Simulation summary

HSE predicts that Li2FeO3 in C2/m has a largest on-site spin moment of 1.984 μ_B. SCAN predicts that Li2MnO2 in P-3m1 (uniaxial [0001] strain of +1.5%, laterally clamped) has a largest on-site spin moment of 4.515 μ_B. r²SCAN predicts that Fe2Co4InSi in R-3m has a largest on-site spin moment of 3.023 μ_B. GGA-PBE predicts that Hf3ZrCo2 in Fd-3m has a largest on-site spin moment of 0.000 μ_B. GGA-PBE gives CuCrO2 in C2/m a largest on-site spin moment of 2.639 μ_B. In experiments on CuCrO2 (R-3m), the ordered moment is 2.8 μB (for Cr, give or take 0.2, the largest moment of an elliptical helix, at 5 K, by neutron diffraction, on a single crystal). GGA-PBEsol gives Li2MnN2 in P-3m1 (uniaxial strain ε = +0.75% along [1-100]) a largest on-site spin moment of 2.497 μ_B, a strain energy of 0.433 meV atom⁻¹ and a uniaxial stress (+ tensile, − compressive) of 2.236 GPa. PBE+U predicts that MgNi2Al2O7 in C2/c has a largest on-site spin moment of 2.080 μ_B. GGA-PBEsol predicts that La2CoSnO6 in P4/mmm (remark: doubtful) has a largest on-site spin moment of 0.563 μ_B. PBE0 gives CdCl2-type NiCl2 in R-3m a largest on-site spin moment of 1.634 μ_B. In experiments on it, the ordered moment is 2.11 μB (for Ni). PBE+U predicts that Rb2VGe3O9 in P6_3/m has a largest on-site spin moment of 1.000 μ_B. PBE+U predicts that Na2MnSi2O6 in Fdd2 has a largest on-site spin moment of 4.580 μ_B. r²SCAN gives VHfZrNbO8 in I-4 (pressure: 4.5 GPa) a largest on-site spin moment of 1.487 μ_B.